| Compound | Symmetry | Case | Theory | Computed band gap [eV] | observed |
|---|---|---|---|---|---|
| monoclinic NaYMgWO6 | P21, No. 4 | - | an optimally tuned hybrid with spin-orbit coupling | 5.84 | - |
| AgMgGaTe3 | Cm | - | DD-RSH-CAM with spin-orbit coupling | 1.32 | - |
| orthorhombic Y3AlSe6 | Cmc21, No. 36 | - | HSE06 | 2.62 | - |
| monoclinic Sn2(BF4)F3 | P21/c, No. 14 | - | HSE06 | 5.59 | - |
| trigonal SrCd2Cl6 | P-31m, No. 162 | - | HSE06 | 5.30 | - |
| tetragonal BeCdSn2As4 | I-42m, No. 121 | - | HSE06 with spin-orbit coupling | 0.55 | - |
| rhombohedral BaTi4(PO4)6 | R-3, No. 148 | - | HSE06 | 4.65 | - |
| hexagonal Bi2Si3O9 | P63/m, No. 176 | - | DD-r2SCANH with spin-orbit coupling | 6.21 | - |
| rhombohedral CaGa2Sb2O7 | R32, No. 155 | - | HSE06 | 4.26 | - |
| triclinic CrHf7O16 | P1, No. 1 | - | r2SCAN0 | 3.88 | - |
| orthorhombic SrSi6N8 | Imm2, No. 44 | - | HSE06 | 4.45 | band gap = 3.6 eV (powder, diffuse reflectance edge) |
| Ag16Hg7AuGe8O32 | P1 | - | HSE06 | 1.02 | - |
| BaSO4 | Pnma | - | HSE06 | 8.06 | - |
| La2MgO2Se2 | P-4m2 | - | HSE06 | 3.66 | - |
| monoclinic SnSiO3 | P2/c, No. 13 | - | HSE06 | 3.39 | - |
| orthorhombic distrontium stannate (Sr2SnO4) | Cmce, No. 64 | - | DD-r2SCANH with spin-orbit coupling | 5.99 | optical gap = 4.6 eV (roughly, at an unstated temperature, by optical absorption) |
| defect chalcopyrite HgIn2Te4 | - | - | evGW0 | 1.52 | band gap = 0.86 eV (defect chalcopyrite, 298 K, structure assignment uncertain) |
| Ba3Sc2WO9 | P-3m1 | - | HSE06 | 3.87 | - |
| orthorhombic aluminum orthotantalate (AlTaO4) | Pbcn, No. 60 | - | evGW0 | 5.80 | - |
| monoclinic Ag3SnTe3 | P21/c, No. 14 | - | HSE06 | 0.77 | - |
| monoclinic SnO(SO4) | C2/c, No. 15 | - | HSE06 | 4.94 | - |
| YbAuSn | P-6m2 | - | r2SCAN+rVV10 | 0.00 | - |
| triclinic indium orthovanadate (InVO4) | P-1, No. 2 | - | r²SCAN | 2.46 | - |
| tetragonal ordered Sn0.5Ge0.5S2 | I-4, No. 82 | - | an optimally tuned hybrid with spin-orbit coupling | 3.60 | - |
| orthorhombic Y2Ti3O8Cl2 | Pbcn, No. 60 | - | HSE06 | 4.49 | - |
| tetragonal Ag2MgGeTe4 | I-4, No. 82 | start: r²SCAN | GW (G0W0@r2SCAN) | 1.19 | - |
| tetragonal Sr4Ge3O10 | I4/mmm, No. 139 | - | r²SCAN | 1.75 | - |
| Sc4HfCN4 | R-3m | - | r²SCAN | 0.00 | - |
| orthorhombic ZrSnO4 | Cmmm, No. 65 | - | G0W0 with spin-orbit coupling | 4.37 | - |
| rhombohedral ZnC2Se2O6F6 | R-3, No. 148 | - | HSE06+D3 | 5.71 | - |
| ZnAs2 | P43212 | - | HSE06 | 1.76 | ZnAs2 (P21/c): band gap = 0.9 eV (298 K) |
| monoclinic SiSeS | P21/c, No. 14 | - | DD-r2SCANH with spin-orbit coupling | 4.38 | - |